DFT results

As measured, undoped SiO2 (amorphous) has a band gap of 8.9 eV (approximate). At the PBE0@PBE level, the B<sub>Si</sub> defect in alpha-cristobalite SiO<sub>2</sub> (P4<sub>1</sub>2<sub>1</sub>2, no. 92) (dopant: B, 12.5%) shows a calculated largest gap near E<sub>F</sub> of 6.425 eV, a calculated energy separation between the highest filled and lowest empty states of 1.627 eV, a total spin moment m<sub>s</sub> of the cell of 1 Bohr magnetons and a highest spin moment of any atom of 0.140 Bohr magnetons.
According to DFT (PBE), a (10-10) film of Nb<sub>2</sub>C (approximately 8 Å thick, with V on the outermost Nb sites) has a magnetization M of 0.38 μB/atom.
At the PBE+D3(BJ) level, MoReS2Se2 (Cm) shows an average volume per atom of 18.1 Å³ per atom.
Measurements on the (100) surface of Ga2O3 (C2/m) find an electron affinity of 4 eV (single crystal, (100) face, photoemission spectroscopy). According to HSE06@PBE, a (100)-oriented monoclinic Ga<sub>2</sub>O<sub>3</sub> surface (12.1 Å thick) has a conduction band minimum below the vacuum level of 4.74 eV.
At the HSE06 hybrid DFT level, YScInN3 (Pmmm) shows a calculated band gap of 1.83 eV.
According to LAK, SrSi<sub>6</sub> (Cmcm, no. 63) has a calculated band gap of 0.00 eV.
At the DFT (PBEsol) level, Ti<sub>3</sub>S<sub>4</sub> (P6<sub>3</sub>/m, no. 176) shows an average DOS within approximately ±0.4 eV of the Fermi level of 0.459 states/eV per atom.
In the lab, GaTe (P63/mmc) shows a smallest direct gap of 1.45 eV (film, optical transmission). According to PBE+D3(BJ), a sheet of hexagonal GaTe (P6<sub>3</sub>/mmc, no. 194) (N = 2 layers) has a calculated smallest direct gap of 1.331 eV.
According to DFT (PBEsol), LiCd (R-3m, no. 166) has a formation energy per atom of -0.16 eV atom⁻¹.
At the PBE+D3(BJ) level, a (11-20)-oriented CuPt-ordered Ga<sub>0.5</sub>Al<sub>0.5</sub>As surface (R3m, no. 160) (6.1 Å thick) shows a calculated smallest direct gap of 0.487 eV.
At the PBE+D3(BJ) level, a sheet of Sb<sub>2</sub>S<sub>3</sub> (C2/m, no. 12) (N = 2 layers) shows a conduction band minimum below the vacuum level of 4.79 eV.
According to DFT (PBEsol), Cd substituting for Ag in Ta6AuAg (Pm-3) (1 in 4) (remark: doubtful) has an average DOS within approximately ±0.4 eV of the Fermi level of 1.104 states/eV per atom.
According to DFT (PBEsol), the V<sub>Ni</sub>[0] defect in CoNi<sub>2</sub>Si<sub>6</sub> (Immm, no. 71) (36 atoms/cell) has an average DOS within approximately ±0.4 eV of the Fermi level of 0.218 states/eV per atom.
According to vdW-DF-C09, ordered Hf<sub>0.5</sub>Zr<sub>0.5</sub>Cl<sub>4</sub> (P2, no. 3) (remark: doubtful: it includes the strain energy of another functional's geometry) has a formation energy per atom of -2.10 eV atom⁻¹.
At the DFT (PBE) level, the (110) surface of zinc-blende GaSb (F-43m) (11.0 Å film) shows an avg. NN distance r<sub>NN</sub> of 2.675 Å, an extent of the slab's atomic coordinates along the surface normal of 9.300 Å and a minimum nearest-neighbour distance of 2.656 Å.
According to DFT (PBE), the V<sub>Ge</sub>[0] defect (site 1 of 3) in ordered Sn<sub>0.5</sub>Ge<sub>1.5</sub>SiN<sub>4</sub> (Pm, no. 6) (28-site supercell, all Δμ = 0 relative to the elemental phases) has a ΔE<sub>f</sub> of 8.69 eV.